First-principles data

When tetragonal KN₃ [#140] (-3% [100] uniaxial strain, lateral dimensions fixed) is calculated with evGW0@PBEsol, the computed direct band gap is 7.591 eV. We ran M06-2X on Al5 As6 Ga1 [#156] and found that its computed direct band gap is 4.738 eV. When Bi1 Br2 Ca4 P1 [#10] is calculated with HSE06, the computed direct band gap is 1.311 eV. When Mo1 O8 V2 [#35] (uniaxially strained by +2% along [001]) is calculated with HSE06 (remark: doubtful: it relaxed to a cell whose proportions differ from the given one's by over 8%), the computed direct band gap is 3.130 eV, the strain energy Es is 0.113 meV/atom and the uniaxial stress (tension positive) is 0.079 GPa. When Ca1 Pb1 S2 [#166] is calculated with HSE06, the computed direct band gap is 2.421 eV. We ran HISS+SOC on ordered Ga₀.₅Al₀.₅As₀.₇₅Sb₀.₂₅ [#160] and found that its computed direct band gap is 0.756 eV. When Al2 In1 P3 [#156] (+0.5% equibiaxial strain in (0001)) is calculated with revM06, the computed direct band gap is 4.098 eV. We ran DD-r²SCANH on Ba1 O6 Ta2 [#162] ((0001) plane strained biaxially by +1.6%, remaining dimensions unchanged) and found that its computed direct band gap is 6.826 eV. Experimentally, unstrained Ba1 O6 Ta2 (tetragonal, P4/mbm) has a band gap of 3.8 eV. When Ga3Al2P3Sb2 [R3m] (on the lattice of Ga3Al2P3As2) is calculated with PBEsol (remark: doubtful: the gap is so narrow that the bands may be crossed or inverted), the computed direct band gap is 0.049 eV. We ran LDA on Pb3 Se2 Te2 Zn1 [#38] (remark: doubtful: the result may owe much to the strain of another method's geometry) and found that its computed direct band gap is 0.549 eV. When Mg1 S4 Te2 Zn5 [#8] (fixed CdZn₅S₄Te₂ cell) is calculated with OFR2, the computed direct band gap is 1.144 eV. When Na2 Nb1 O4 Tl1 [#121] (-2% equibiaxial strain in (001)) is calculated with GAM, the computed direct band gap is 3.427 eV. We ran evGW0@r²SCAN on O6 Pb1 V2 [#12] and found that its computed direct band gap is 4.295 eV. Experiment gives O6 Pb1 V2 (Pnma) a band gap of 2.6 eV. We ran HSE06 on ordered Zn₀.₂₅Hg₀.₇₅Se [#121] (fixed CdHg₃Se₄ cell) and found that its computed direct band gap is 0.219 eV. We ran DD-r²SCANH on Cu1 O4 Re1 [#82] and found that its computed direct band gap is 3.630 eV. We ran HSE06+D3 on Au1 S1 [#12] (-2.25% equibiaxial strain in (100)) (remark: doubtful) and found that its computed direct band gap is 2.322 eV. We ran HSE06 on La2 O4 Sr1 [#227] and found that its computed direct band gap is 5.143 eV. When Ga5 In1 Sb6 [#146] (+1% equibiaxial strain in (0001)) is calculated with HSE06, the computed direct band gap is 0.399 eV, the strain energy Es is 1.981 meV/atom and the direction-averaged in-plane stress σip (positive for tension) is 1.187 GPa. When Ca1 O4 Y2 [#227] is calculated with LDA (VWN), the computed direct band gap is 4.210 eV. We ran HSE06 on Al2 O6 W1 [#162] and found that its computed direct band gap is 4.273 eV. We ran evGW0@PBEsol on Li2 S3 Si1 [#36] (at 6 gigapascals) and found that its computed direct band gap is 5.118 eV. We ran r2SCAN on Ba1 Na4 P2 [#166] (fixed Na₄RaP₂ cell) and found that its computed direct band gap is 1.302 eV. We ran PBEsol on Bi1 Cs1 F4 Fr2 H2 [#139] and found that its computed direct band gap is 2.180 eV. When Li2 Na1 S4 Ta1 [#111] is calculated with GW (G0W0@HSE06), the computed direct band gap is 6.002 eV. When ordered CuGa₀.₅Al₀.₅Te₂ [#121] (fixed Cu₂InAlTe₄ cell) is calculated with TASK, the computed direct band gap is 0.779 eV. Experimentally, CuGa0.5Al0.5Te2 (alloy, I-42d) has a band gap of 1.42 eV (nanostructure). When ordered Zn₀.₅Cd₀.₅GeP₁.₅As₀.₅ [#1] is calculated with HISS, the computed direct band gap is 1.986 eV. We ran r²SCAN+D4 on MgCd3S4 [R3m] (-4.5% biaxial strain in the (10-10) plane, other dimensions held) and found that its computed direct band gap is 2.013 eV. When Bi2 O7 Sr2 [#74] (-2.4% [001] uniaxial strain, lateral dimensions fixed) is calculated with PBEsol, the computed direct band gap is 0.707 eV. We ran r²SCAN+D3(BJ) on Bi6WO12 [R-3] and found that its computed direct band gap is 2.965 eV. When ordered CsBa₀.₂₅Sr₀.₇₅Bi [#121] ((001) plane strained biaxially by +1.6%, remaining dimensions unchanged) is calculated with PBEsol, the computed direct band gap is 0.666 eV. We ran LDA (VWN) on In1 O2 Rb1 [#160] (fixed KInO₂ cell) and found that its computed direct band gap is 2.574 eV. When O4 Sb1 Sc1 [#65] (-1% equibiaxial strain in (010)) is calculated with r²SCAN0, the computed direct band gap is 4.754 eV.